We ran r²SCAN on Ta2Co9Si [P-3m1] and found that its crystallographic density D_x is 11.09 g cm⁻³, its energy relative to competing phases is 141 meV per atom, its E_coh is 5.33 eV/atom and its density of states at the Fermi energy is 0.61 per eV per atom. When yttrium tetraboride [P4/mbm] is calculated with r²SCAN, the ΔH_f is -0.66 eV/atom. As measured, it has a formation enthalpy of -261.7 kJ/mol (UB4 type, 298 K, reaction calorimetry with Pt). When Cu2O(SO4) [Fddd] is calculated with HSE06, the calculated direct band gap is 3.75 eV, the crystallographic density D_x is 4.42 g cm⁻³ and the energy relative to competing phases is 41 meV per atom. When Cu2O(SO4) (dolerophanite, C2/m) is measured, the density is 4.17 g/cm³ (specific gravity). We ran derived from G0W0@HSE06 on KTlBiF6 [Pc] and found that its G0W0 correction to the HSE06 band gap is 2.10 eV. We ran r2SCAN+rVV10 on ZnO [P42/mnm] and found that its mean atomic volume is 12.2 Å³ per atom. Measurements on ZnO (P63mc) find a volume of 11.80 Å³/atom (diffraction). When LaMgNiN3 [P4mm] is calculated with r²SCAN, the ΔH_f is -0.67 eV/atom. When LiBeAs [P4/nmm] is calculated with r²SCAN, the ΔH_f is -0.58 eV/atom. We ran r²SCAN on Cr3SnC [Pm-3m] and found that its net magnetization is 0.00 μB per atom.